Simulation summary

Crystal	Symmetry	System	Theory	Remark	Result	measured
Y3PdZn3Si2	P-62m	(10-10) surface, 5.9 Å film	HLE17	-	computed band gap 0.00 eV	-
Mg2SeTe	R3m	(11-20) surface, 6.6 Å film	DFT-HSE06	-	computed band gap 3.22 eV	-
geikielite (magnesium titanium trioxide)	R-3	(10-11) surface, 16.7 Å thick film	rigid-ion Morse (force field)	-	surface energy γ 1.77 J m⁻²	-
SrHOI	C2/m	neutral H vacancy, 32-atom cell, from the pure elements	DFT-HSE06	doubtful: it includes the strain energy of another functional's geometry	formation energy E_f 3.06 eV	-
Au₂PdSn	I-4m2	-	DFT-HSE06	-	DOS within ~0.4 eV of E_F 0.361 states/eV per atom	-
MgAl2Se4	P-42m	As substituting for Se, 1 in 16	HSE12	-	computed largest eigenvalue gap in the neighborhood of the Fermi level 1.972 eV; computed energy gap between occupied and unoccupied states 1.972 eV; total magnetic moment per cell 1 μB; largest single-site spin moment (m_max) 0.430 μB	-
Mg₃Y₄Bi	R-3m	-	DFT-PBEsol	-	V/N 26.5 Å³ per atom	-
(11-20)-oriented InAu₂Sb surface	R-3m	4.2 Å thick film	DFT-PBEsol	doubtful	DOS within ~0.2 eV of E_F 0.374 states/eV per atom	-
WNi4	I4/m	-	DFT-r2SCAN	-	V/N 11.4 Å³ per atom	volume = 11.67 Å³/atom (diffraction)
BaMg₅Pt₂	Immm	-	GAM	-	DOS within ~0.2 eV of E_F 0.543 states/eV per atom	-
Hf₂Pt₃Ni₃	P6₃/mmc	Y incorporated on the Hf sublattice (YHf) (site 2 of 2), on 1 of 12 sublattice sites	AM05	doubtful: it includes the strain energy of another functional's geometry	ΔE_sub 0.59 eV	-
CoNi₃Ag₂Al₆	I4mm	-	DFT-r2SCAN	-	ρ_calc 6.455 g cm⁻³; nearest-neighbor distance averaged over all atoms 2.514 Å; unit-cell parameter a 4.050 Å; unit-cell parameter c 19.22 Å; mean interatomic distance between cobalt and its 8 nearest neighbouring atoms 2.464 Å; mean interatomic distance between nickel and its 8 nearest neighbouring atoms 2.473 Å	-
(100)-oriented MgAg₈In₂ surface	C2/m	7.2 Å thick film	DFT-PBEsol	-	surface energy γ 0.96 J m⁻²	-
(111)-oriented Nb₂Ru₆B surface	Fm-3m	4.5 Å thick film	r2SCAN+D3(BJ)-ATM	-	vacuum work function 4.97 eV	-
(110)-oriented ZrPt₅Zn₄ surface	P4/mmm	8.2 Å thick film	DFT-PBEsol	-	surface energy γ 1.82 J m⁻²	-
Cu2CdSiSe3Te	Cm	(010) surface, 8.2 Å film	DFT-r2SCAN	-	ionization potential 5.57 eV	-
(010)-oriented Au₂Sn₂Sb surface	Cmc2₁	18.8 Å thick film	DFT-HSE06	-	vacuum work function 4.40 eV	-
FeGa	R-3m	-	r2SCAN+rVV10	-	DOS within ~0.4 eV of E_F 0.449 states/eV per atom; spin polarization near the Fermi level -57.34 %; largest single-site spin moment (m_max) 2.704 μB	-
Ba4SrZn5	P4/mmm	-	r2SCAN+SOC	doubtful: it includes the strain energy of another functional's geometry	enthalpy of formation -0.15 eV atom⁻¹	-
Al8N7P	Cm	neutral N vacancy (site 1 of 7), 32-atom cell, from the pure elements	DFT (LDA)	doubtful: it includes the strain energy of another functional's geometry	formation energy E_f 5.73 eV	-
(10-10)-oriented Ti₅Si surface	R32	5.7 Å thick film	DFT-PBEsol	-	vacuum work function 3.43 eV	-
Cu₃ZnF₈	Cm	-	DFT-PBEsol	-	DOS within ~0.4 eV of E_F 0.371 states/eV per atom; largest single-site spin moment (m_max) 0.784 μB	-
(010)-oriented monoclinic tungsten diphosphide surface	-	9.4 Å thick film	DFT-r2SCAN	-	DOS within ~0.2 eV of E_F 0.405 states/eV per atom	-
BaMg₄GeSi₂	P4/mmm	neutral vacant Ba site (VBa), cell size N_atoms = 32	DFT-PBEsol	-	DOS within ~0.4 eV of E_F 0.232 states/eV per atom	-